We ran AM05 on a freestanding sheet of WMoS4 (space group C2/m) (1 layer) and found that its calculated min. direct gap is 1.825 eV. Experiment gives bulk WMoS4 (alloy, P63/mmc) a smallest direct gap of 1.92 eV (80 K, reflectance).

We ran LDA (VWN) on a freestanding sheet of CdI2-type MgBr2 (2 layers) and found that its calculated min. direct gap is 4.395 eV. As measured, bulk MgBr2 (P-3m1) has a band gap of 8.2 eV.

When In3P2Sb (space group I-4m2) is calculated with HSE06+D3(BJ), the calculated min. direct gap is 0.768 eV.

We ran PBE0@PBE on a freestanding sheet of Sb4S3Se3 (space group Pmc2_1) (2 layers) and found that its calculated min. direct gap is 2.134 eV. In the lab, Sb4S3Se3 (alloy, Pnma) shows a band gap of 1.33 eV (nanostructure, optical absorption).

We ran PBE+D3 on cubic Na2S and found that its calculated min. direct gap is 2.576 eV.

We ran PBE on the (11-20) facet of Al2NP (space group R3m) (5.2 Å film) and found that its calculated min. direct gap is 0.849 eV.

We ran PBE on the (10-10) facet of zincite (ZnO) (11.4 Å film) and found that its calculated min. direct gap is 0.899 eV. Measurements on bulk ZnO (wurtzite, P63mc) find a band gap of 3.44 eV (single crystal, 10 K, photoluminescence).

When rock-salt BaS (space group Fm-3m) is calculated with LDA, the calculated min. direct gap is 2.066 eV. Measurements on BaS (Fm-3m) find a smallest direct gap of 3.94 eV (NaCl structure, 2 K, at X).